Simulation summary

Crystal & Symmetry & System & experimental value & Functional & Remark & Result \\
\hline
Mg3Au & P63/mmc & - & - & LAK & doubtful & mean density of states in a window of roughly ±0.2 eV centred on E_F 0.281 states/eV per atom \\
WTaNbC3 & P3m1 & - & - & DFT-PBE & - & mean density of states in a window of roughly ±0.2 eV centred on E_F 0.390 states/eV per atom \\
La2TiCoO6 & Fm-3m & pressure: 8 GPa & La2TiCoO6 (P21/c) at ambient pressure: ordered moment 2.88 μB (for Co, 1.5 K, neutron powder diffraction) & DFT-PBEsol & - & mean density of states in a window of roughly ±0.2 eV centred on E_F 0.223 states/eV per atom; electron spin polarization in an energy window around E_F 92.99 %; maximum local spin moment 0.851 μB \\
TiWNS & P-6m2 & - & - & LAK & - & mean density of states in a window of roughly ±0.2 eV centred on E_F 0.532 states/eV per atom \\
Ni3Fe & I4/mmm & - & Ni3Fe (Cu3Au type, Pm-3m): ordered moment 2.99 μB (for Fe, ordered state) & DFT-PBE & - & mean density of states in a window of roughly ±0.2 eV centred on E_F 0.966 states/eV per atom; electron spin polarization in an energy window around E_F -67.61 %; maximum local spin moment 2.743 μB \\
SbGaNAs & R3m & - & - & DFT (LDA) & - & mean density of states in a window of roughly ±0.2 eV centred on E_F 0.407 states/eV per atom; mean magnitude of the group velocity on the Fermi surface 6.083 10⁵ m/s \\
Ti & Im-3m & - & - & vdW-DF-cx & - & mean density of states in a window of roughly ±0.2 eV centred on E_F 2.189 states/eV per atom; mean magnitude of the group velocity on the Fermi surface 3.084 10⁵ m/s; C11 106.8 GPa; C12 122.1 GPa; C44 44.94 GPa \\
NiWMo2 & Cmm2 & -1.6% [100] uniaxial strain & - & DFT (r2SCAN) & - & mean density of states in a window of roughly ±0.2 eV centred on E_F 0.717 states/eV per atom; mean magnitude of the group velocity on the Fermi surface 4.843 10⁵ m/s \\
PdCr2RuP4 & P-3m1 & (0001) plane strained biaxially by +2.4% & - & revTPSS & - & mean density of states in a window of roughly ±0.2 eV centred on E_F 0.548 states/eV per atom \\
PtMg2 & Fm-3m & - & - & DFT-PBEsol & - & mean density of states in a window of roughly ±0.2 eV centred on E_F 0.288 states/eV per atom; mean magnitude of the group velocity on the Fermi surface 9.793 10⁵ m/s; Hill shear modulus 26.59 GPa; E_Hill 71.25 GPa; C11 117.1 GPa; C12 52.63 GPa \\
Fe2Co3Ni3 & P-4m2 & -0.8% biaxial strain in the (001) plane & - & DFT-PBE & - & mean density of states in a window of roughly ±0.2 eV centred on E_F 0.773 states/eV per atom; electron spin polarization in an energy window around E_F -60.37 %; maximum local spin moment 2.742 μB; strain energy 1.159 meV atom⁻¹; mean in-plane normal stress in the tension-positive convention -1.955 GPa \\
NbWMo5 & Fmm2 & +1.6% [001] uniaxial strain, lateral dimensions fixed & - & DFT-PBEsol & - & mean density of states in a window of roughly ±0.2 eV centred on E_F 0.525 states/eV per atom; strain energy 4.646 meV atom⁻¹; tension-positive uniaxial stress 6.597 GPa \\
niccolite (nickel arsenide) & - & - & - & RPBE+SOC & - & mean density of states in a window of roughly ±0.2 eV centred on E_F 0.590 states/eV per atom \\
CoPd & R-3m & - & CoPd (phase not stated): ordered moment 2 μB (for Co, neutron diffraction) & DFT-PBE & - & mean density of states in a window of roughly ±0.2 eV centred on E_F 1.147 states/eV per atom; mean magnitude of the group velocity on the Fermi surface 3.441 10⁵ m/s; electron spin polarization in an energy window around E_F -74.85 %; maximum local spin moment 1.969 μB; energy difference ΔE with respect to the P3m1 phase 38.70 meV atom⁻¹ \\
hexagonal molybdenum phosphide & - & -2.4% [0001] uniaxial strain, lateral dimensions fixed & - & DFT (r2SCAN) & - & mean density of states in a window of roughly ±0.2 eV centred on E_F 0.392 states/eV per atom; mean magnitude of the group velocity on the Fermi surface 6.179 10⁵ m/s; strain energy 13.94 meV atom⁻¹; tension-positive uniaxial stress -13.04 GPa \\
MnP-type nickel monosilicide & - & +2% biaxial (001) strain at constant perpendicular cell length & - & DFT-PBEsol & - & mean density of states in a window of roughly ±0.2 eV centred on E_F 0.254 states/eV per atom; strain energy 13.43 meV atom⁻¹; mean in-plane normal stress in the tension-positive convention 8.302 GPa \\
SrIr2 & Fd-3m & - & - & DFT-PBE & - & mean density of states in a window of roughly ±0.2 eV centred on E_F 1.012 states/eV per atom \\
Hf3VCN3 & Amm2 & - & - & DFT-PBE & - & mean density of states in a window of roughly ±0.2 eV centred on E_F 0.364 states/eV per atom; electron spin polarization in an energy window around E_F 11.39 %; maximum local spin moment 0.941 μB \\
PdNi & Pm-3m & - & - & DFT (r2SCAN) & - & mean density of states in a window of roughly ±0.2 eV centred on E_F 0.925 states/eV per atom; mean magnitude of the group velocity on the Fermi surface 4.080 10⁵ m/s; electron spin polarization in an energy window around E_F -73.44 %; maximum local spin moment 0.944 μB \\
Mo7Rh & Amm2 & - & - & DFT-PBEsol & - & mean density of states in a window of roughly ±0.2 eV centred on E_F 0.993 states/eV per atom \\
TaRe2Mo2P5 & Amm2 & at 2.5 GPa & - & DFT-PBE & - & mean density of states in a window of roughly ±0.2 eV centred on E_F 0.509 states/eV per atom \\
CuPt-ordered Ga2AsSb & - & - & - & LAK & doubtful & mean density of states in a window of roughly ±0.2 eV centred on E_F 0.006 states/eV per atom \\
Li2Ag4O3 & P-3m1 & pressure: 4 GPa & - & DFT-PBEsol & - & mean density of states in a window of roughly ±0.2 eV centred on E_F 0.457 states/eV per atom \\
Hf4C3N & R-3m & - & - & r2SCAN+rVV10 & - & mean density of states in a window of roughly ±0.2 eV centred on E_F 0.141 states/eV per atom \\